| Crystal | Symmetry | Functional | Remark | Volume [Å³ per atom] | measured |
|---|---|---|---|---|---|
| fcc Co | - | EAM (force field) | - | 11.3 | volume 11.13 Å³/atom (291 K, diffraction) |
| SbVTe₄ | No. 31 | PBEsol | - | 26.6 | - |
| Ta2Nb2As4SbP3 | Cm | PBEsol | - | 17.5 | - |
| Sr₂HfZrO₆ | No. 127 | PBE | - | 14.1 | - |
| ZrTiNbN₃ | No. 44 | SevenNet-0 (machine-learned potential) | - | 11.0 | - |
| SiGe₃O₈ | No. 156 | PBE | - | 20.3 | - |
| Ca₂ZnN₂ | No. 139 | PET-OMat-S (machine-learned potential) | - | 16.4 | volume 16.26 Å³/atom (diffraction) |
| tetragonal gamma-LiAlO₂ | - | MACE-MPA-0 (machine-learned potential) | - | 10.9 | volume 10.52 Å³/atom (diffraction) |
| LaAu | No. 221 | PBEsol | - | 25.6 | - |
| La₃Te₂S | No. 139 | r2SCAN | - | 31.5 | - |
| TlGaPAs | R3m | LDA | - | 24.4 | - |
| WSiC₂ | No. 160 | PBE | - | 11.8 | - |
| Sb4Se3Te3 | C2/m | PBEsol | - | 29.3 | - |
| Na2FeCdAs2 | P-4m2 | SevenNet-0 (machine-learned potential) | - | 21.7 | - |
| YTaMo₄ | No. 216 | PBE | - | 18.5 | - |
| FeTeO₄F | No. 15 | PBEsol | not the ground state | 14.2 | - |